Calculated properties

Q: What does r2SCAN give for PtPdGe2 (Pmn2_1)?
A: The formation energy is -0.46 eV/atom.

Task: estimate the PBE result for the (110) surface of B2 MgAu (Pm-3m) (18.7 Å film).
Answer: surface energy 0.81 J/m2

Task: estimate the PBEsol result for Zr12Co2AlInSb2 (P-6).
Answer: density 7.247 g/cm³, mean distance to the nearest neighbour 2.760 Å, lattice constant a 7.868 Å, lattice constant c 6.829 Å, mean distance from Al to its 9 nearest neighbours 2.939 Å and mean distance from In to its 9 nearest neighbours 2.991 Å

Q: What does PBE give for the (100) surface of Sc2InN3 (C2/m) (14.2 Å film)?
A: The ionization energy is 3.78 eV.

Task: estimate the PBE+D3(BJ) result for alpha-SnO (P4/nmm).
Answer: volume 17.5 Å³/atom
In experiments on it, the volume is 17.46 Å³/atom (diffraction).

Task: estimate the HSE06@PBE result for AgReO4 (I41/a).
Answer: calculated widest gap near the Fermi level 3.786 eV and calculated gap between filled and empty levels 3.786 eV

Task: estimate the PBEsol result for Ge3Si2C (P3m1).
Answer: density of states within about 0.4 eV of the Fermi level 0.105 states/eV per atom

Q: What does PBE give for the (110) facet of B2 LiPd (d_slab = 8.3 Å)?
A: The surface energy is 1.01 J/m2.

Task: estimate the LDA result for an isolated sheet of InGaSe2 (P6_3mc) (2 layers thick) (remark: doubtful).
Answer: electron affinity 4.37 eV

Task: estimate the HSE06@PBE result for a S dopant on a Br site (S_Br) in CsK3Br4 (Im-3m) (1-in-16 replacement).
Answer: calculated widest gap near the Fermi level 2.568 eV, calculated gap between filled and empty levels 1.772 eV, net spin moment of the cell 1 μB and largest spin moment on one atom 0.430 μB

Q: What does PBEsol give for the (010) facet of TaNbC2 (R-3m) (d_slab = 9.4 Å)?
A: The work function is 4.00 eV.

Q: What does PBE give for Ag substituting for Cd in CdAl2HfO6 (P-3m1) (1 in 4)?
A: The net spin moment of the cell is 0.999 μB and the largest spin moment on one atom is 0.433 μB.

Task: estimate the PBEsol result for ThCoSi3 (I4mm).
Answer: density of states within about 0.2 eV of the Fermi level 0.355 states/eV per atom

Q: What does PBEsol give for a neutral missing B atom (v_B) in yttrium hexaboride (YB6) (Pm-3m) (28 atoms/cell)?
A: The density of states within about 0.4 eV of the Fermi level is 0.154 states/eV per atom.

Task: estimate the HSE06 result for SrCaZnWO6 (Pc) (remark: doubtful: it includes the strain energy of another functional's geometry).
Answer: energy of mixing from Sr2ZnWO6 and Ca2ZnWO6 in the P21/c structure 10.19 meV/atom

Task: estimate the PBEsol result for the (110) facet of W2Ni (I4/mmm) (d_slab = 9.0 Å).
Answer: surface energy 3.04 J/m2

Task: estimate the LDA result for the (110) facet of LiCrRu2 (Fm-3m) (d_slab = 8.2 Å) (remark: doubtful: it includes the strain energy of another functional's geometry).
Answer: surface energy 2.58 J/m2

Task: estimate the PET-OMat-S (machine-learned potential) result for CoIrNi6Ge4Si4 (Pm).
Answer: shear modulus (Hill average) 63.44 GPa, Young's modulus (Hill average) 167.7 GPa, highest zone-centre vibration of the computed cell 402.2 cm⁻¹, energy of mixing from CoNi3Ge2Si2 and IrNi3Ge2Si2 in the Pm structure -0.051 meV/atom, Poisson's ratio (Hill average) 0.322 and longitudinal speed of sound in a polycrystal 5.518 km/s

Q: What does PBE give for the (001) facet of HZO (HfZrO4) (P2_1) (d_slab = 15.6 Å)?
A: The ionization energy is 4.30 eV.

Task: estimate the PBE result for Fe2NiC (Cc) (remark: doubtful: it includes the strain energy of another functional's geometry).
Answer: energy of mixing from Ni3C and Fe3C in the R-3c structure 42.69 meV/atom

Q: What does PBEsol give for the (11-20) facet of Ca2SbBr (P-6m2) (d_slab = 10.6 Å)?
A: The surface energy is 0.12 J/m2.

Task: estimate the WC result for the (001) facet of rock salt barium oxide (Fm-3m) (d_slab = 8.2 Å).
Answer: electron affinity 0.33 eV
Experimentally, BaO (Fm-3m) has an electron affinity of 0.57 eV (powder, quoted from Tsou and Hensley).

Task: estimate the PBEsol result for the (110) facet of CoNiCu (I4mm) (d_slab = 8.7 Å).
Answer: surface energy 2.48 J/m2

Q: What does r²SCAN+D3(BJ) give for Ta substituting for Th in ThGeO4 (I41/amd) (1 in 6) (remark: doubtful: differences from other cells or methods may come from unequal k-meshes, smearings or other settings)?
A: The largest spin moment on one atom is 0.520 μB.

Q: What does PBEsol give for a Zn dopant on a Li site (Zn_Li) in lithium hydride (LiH) (R-3m) ((111)-oriented, in-plane biaxial strain of -2.4%, 1 of 27 sites doped)?
A: The calculated widest gap near the Fermi level is 2.560 eV and the calculated gap between filled and empty levels is 0.000 eV.

Q: What does PBE give for the (001) surface of TiGeSi (P2/c) (9.1 Å film)?
A: The density of states within about 0.2 eV of the Fermi level is 0.587 states/eV per atom.

Task: estimate the PBE result for a (111) film of Fe3Pt (about 11 Å thick).
Answer: net magnetic moment 2.12 μB/atom

Task: estimate the PBEsol result for the (100) facet of C54 titanium digermanide (Fddd) (d_slab = 6.2 Å).
Answer: density of states within about 0.2 eV of the Fermi level 0.876 states/eV per atom

Q: What does PBE give for a F dopant on an O site (F_O) (3-fold site) in SnSiO4 (Cmmm) (1-in-16 replacement) (remark: doubtful: it includes the strain energy of another functional's geometry)?
A: The substitution energy is 1.27 eV.

Task: estimate the optB88-vdW result for MnFe3 (Cmmm).
Answer: volume 11.2 Å³/atom

Task: estimate the PBE result for a neutral missing Se atom (v_Se) in a sheet of Al2SeS (36 atoms/cell) (remark: doubtful).
Answer: electron affinity 4.25 eV

Task: estimate the r2SCAN result for CaCH2O3Cl (C2/m).
Answer: lattice constant a 9.808 Å, lattice constant b 7.331 Å and lattice constant c 6.932 Å
Experimentally, CaCH2O3Cl (C2/m) has b = 7.38 Å (single crystal, 297 K, single-crystal X-ray diffraction, on the paper's own axes).